| formula | symmetry | case | measured | functional | remark | result |
|---|---|---|---|---|---|---|
| tetragonal Al5NP4 | No. 82 | neutral vacancy on the aluminum sublattice (next to 1 N), cell size N_atoms = 30 | - | GW (G0W0@r²SCAN) | - | calculated largest eigenvalue gap in the neighborhood of the Fermi level 0.964 eV; calculated HOMO-LUMO gap 0.964 eV |
| ZnAl2O4 spinel | Fd-3m | - | - | hybrid DFT (HSE06) | - | calculated largest eigenvalue gap in the neighborhood of the Fermi level 5.979 eV; calculated HOMO-LUMO gap 5.979 eV |
| rhombohedral Al6As6GaP | No. 160 | - | - | GW (G0W0@PBE) | - | calculated largest eigenvalue gap in the neighborhood of the Fermi level 1.953 eV; calculated HOMO-LUMO gap 1.953 eV |
| SiTe2 | - | Sn substituting for Si in a sheet, 1 in 8 | - | HISS | - | calculated largest eigenvalue gap in the neighborhood of the Fermi level 2.219 eV; calculated HOMO-LUMO gap 2.219 eV |
| M'-yttrium tantalate | - | silver dopant on a tantalum site, 1-in-4 replacement | YTaO4 (P2/c): optical gap 5.1 eV (at an unstated temperature, from absorption and luminescence, on a powder) | TM | - | calculated largest eigenvalue gap in the neighborhood of the Fermi level 2.655 eV; calculated HOMO-LUMO gap 0.972 eV |
| orthorhombic I3InSn | No. 63 | selenium dopant on an iodine site (site 2 of 2), 1-in-18 replacement | - | hybrid DFT (HSE06) | doubtful | calculated largest eigenvalue gap in the neighborhood of the Fermi level 0.823 eV |
| triclinic Cd2MgO6Sn3 | No. 1 | - | - | HSE06+D3(BJ) | - | calculated largest eigenvalue gap in the neighborhood of the Fermi level 2.594 eV; calculated HOMO-LUMO gap 2.594 eV |
| double perovskite Ba2MgO6U | - | neutral vacancy on the barium sublattice, cell size N_atoms = 40 | - | hybrid DFT (HSE06) | - | calculated largest eigenvalue gap in the neighborhood of the Fermi level 3.477 eV; net magnetic moment of the simulation cell (spin only) 2 μB; highest spin moment of any atom 0.084 μB |
| ZrSn3S7Se | Pm | - | - | HSE06+D3(BJ) | - | calculated largest eigenvalue gap in the neighborhood of the Fermi level 1.135 eV; calculated HOMO-LUMO gap 1.135 eV |
| Ga8P7As | P1 | neutral As-on-P antisite (site 4 of 7), 32-atom cell | - | GAM | - | calculated largest eigenvalue gap in the neighborhood of the Fermi level 1.836 eV; calculated HOMO-LUMO gap 1.836 eV |
| KNbO3 | Amm2 | neutral F interstitial, 30-atom cell | - | MGGAC | - | calculated largest eigenvalue gap in the neighborhood of the Fermi level 2.273 eV; calculated HOMO-LUMO gap 2.273 eV |
| hexagonal SSeZr | No. 186 | - | SSeZr (alloy, P-3m1): band gap 1.32 eV (optical absorption) | r²SCANh | - | calculated largest eigenvalue gap in the neighborhood of the Fermi level 1.500 eV; calculated HOMO-LUMO gap 1.500 eV |
| tetragonal GeN8Si4Sn | No. 82 | neutral vacancy on the tin sublattice, cell size N_atoms = 56 | - | WC | doubtful | calculated largest eigenvalue gap in the neighborhood of the Fermi level 1.802 eV |
| rhombohedral Al2GaN5Sc2 | No. 166 | neutral aluminum-on-gallium antisite defect, cell size N_atoms = 40 | - | DD-r²SCANH | - | calculated largest eigenvalue gap in the neighborhood of the Fermi level 2.529 eV; calculated HOMO-LUMO gap 2.529 eV |
| rhombohedral Ga6InP7 | No. 146 | aluminum dopant on a gallium site (site 1 of 2), with 16.7% aluminum | - | DD-r²SCANH | - | calculated largest eigenvalue gap in the neighborhood of the Fermi level 2.447 eV; calculated HOMO-LUMO gap 2.447 eV |
| tetragonal CdNaSb | No. 129 | neutral vacancy on the cadmium sublattice, cell size N_atoms = 24 | - | DFT-PBEsol | - | calculated largest eigenvalue gap in the neighborhood of the Fermi level 0.273 eV; calculated HOMO-LUMO gap 0.000 eV |
| Ga6PAs5 | Pmm2 | Pb substituting for Ga (site 3 of 4), 1 in 12 | - | DFT (r2SCAN) | - | calculated largest eigenvalue gap in the neighborhood of the Fermi level 0.371 eV; calculated HOMO-LUMO gap 0.000 eV |
| rhombohedral I6InNa2Y | No. 146 | mercury dopant on a sodium site (site 2 of 2), 1-in-6 replacement | - | DD-RSH-CAM | - | calculated largest eigenvalue gap in the neighborhood of the Fermi level 1.841 eV; calculated HOMO-LUMO gap 1.576 eV; net magnetic moment of the simulation cell (spin only) 1 μB; highest spin moment of any atom 0.471 μB |
| orthorhombic N6OP4 | No. 58 | germanium dopant on a phosphorus site (next to 4 N), 1-in-16 replacement | - | MS1 | - | calculated largest eigenvalue gap in the neighborhood of the Fermi level 4.745 eV; calculated HOMO-LUMO gap 0.166 eV |
| rhombohedral Na2O6SiTe | No. 146 | vanadium dopant on a tellurium site, 1-in-4 replacement | - | hybrid DFT (HSE06) | - | calculated largest eigenvalue gap in the neighborhood of the Fermi level 2.781 eV; calculated HOMO-LUMO gap 1.111 eV; net magnetic moment of the simulation cell (spin only) 1 μB; highest spin moment of any atom 0.188 μB |
| O4Sc2Zn spinel | - | gallium dopant on a zinc site, 1-in-4 replacement | - | optPBE-vdW | - | calculated largest eigenvalue gap in the neighborhood of the Fermi level 2.702 eV; calculated HOMO-LUMO gap 0.000 eV |
| cubic B12CaSn | No. 225 | nitrogen dopant on a boron site, 1-in-48 replacement | - | MGGAC | - | calculated largest eigenvalue gap in the neighborhood of the Fermi level 0.212 eV; calculated HOMO-LUMO gap 0.000 eV |
| cubic magnesium hexafluorotitanate (MgTiF6) | No. 225 | zinc dopant on a magnesium site, 1-in-4 replacement | - | HISS | - | calculated largest eigenvalue gap in the neighborhood of the Fermi level 7.470 eV; calculated HOMO-LUMO gap 7.470 eV |
| tetragonal Cd5MgTe6 | No. 115 | chlorine dopant on a tellurium site (site 1 of 3), 1-in-12 replacement | - | DD-r²SCANH | - | calculated largest eigenvalue gap in the neighborhood of the Fermi level 1.526 eV; calculated HOMO-LUMO gap 0.000 eV |
| Be4Cu8Sn4PS15 | Cm | - | - | hybrid DFT (HSE06) | - | calculated largest eigenvalue gap in the neighborhood of the Fermi level 0.723 eV; calculated HOMO-LUMO gap 0.000 eV |
| orthorhombic GeSe4Sr2 | No. 40 | sulfur dopant on a selenium site (3-fold site), 1-in-16 replacement | undoped GeSe4Sr2 (Ama2): band gap 2.0 eV (optical) | hybrid DFT (HSE06) | - | calculated largest eigenvalue gap in the neighborhood of the Fermi level 2.790 eV; calculated HOMO-LUMO gap 2.790 eV |
| KBiO2 | C2/c | - | - | PBE0 | - | calculated largest eigenvalue gap in the neighborhood of the Fermi level 3.432 eV; calculated HOMO-LUMO gap 3.432 eV |
| orthorhombic HgPbTe4Zn2 | No. 25 | - | - | hybrid DFT (HSE06) | - | calculated largest eigenvalue gap in the neighborhood of the Fermi level 1.181 eV; calculated HOMO-LUMO gap 1.181 eV |
| monoclinic AlGaIn6N8 | No. 8 | - | - | hybrid DFT (HSE06) | - | calculated largest eigenvalue gap in the neighborhood of the Fermi level 1.270 eV; calculated HOMO-LUMO gap 1.270 eV |
| monoclinic As2CsCu2Rb3 | No. 6 | tin dopant on an arsenic site (9-fold site), with 12.5% tin | - | hybrid DFT (HSE06) | - | calculated largest eigenvalue gap in the neighborhood of the Fermi level 0.641 eV; calculated HOMO-LUMO gap 0.641 eV; net magnetic moment of the simulation cell (spin only) 1 μB; highest spin moment of any atom 0.160 μB |
| rhombohedral Ga3N2P | No. 146 | manganese dopant on a gallium site (next to 3 N and 1 P), 1-in-24 replacement | - | DD-r²SCANH | - | calculated largest eigenvalue gap in the neighborhood of the Fermi level 0.802 eV; calculated HOMO-LUMO gap 0.802 eV; net magnetic moment of the simulation cell (spin only) 4 μB; highest spin moment of any atom 3.921 μB |
| monoclinic Al5Ga2InP8 | No. 6 | - | - | DD-PBE0 | - | calculated largest eigenvalue gap in the neighborhood of the Fermi level 2.250 eV; calculated HOMO-LUMO gap 2.250 eV |